Calculated properties

ScZnAl (Imma) by r2SCAN meta-GGA => cell volume per atom 17 Å^3/atom
VClF2 (I41/amd) by r2SCAN meta-GGA => cell volume per atom 20 Å^3/atom
Ca3P3N7 (Cc, #9) by r2SCAN meta-GGA => cell volume per atom 12 Å^3/atom
Rb3As7 (P21/m) by r2SCAN+rVV10 => cell volume per atom 34 Å^3/atom [measured: Rb3As7 (P21/c): volume 33.38 Å³/atom (diffraction)]
CuVF6 (P21/c, #14) by r2SCAN+U => cell volume per atom 12 Å^3/atom
CoVO3 (P-1, #2) by r2SCAN+U => cell volume per atom 10 Å^3/atom
tetragonal Ruddlesden-Popper Sr3Hf2O7 by HSE06+D3 => cell volume per atom 14 Å^3/atom
Nb2Co (I4/mcm) by r2SCAN meta-GGA => cell volume per atom 15 Å^3/atom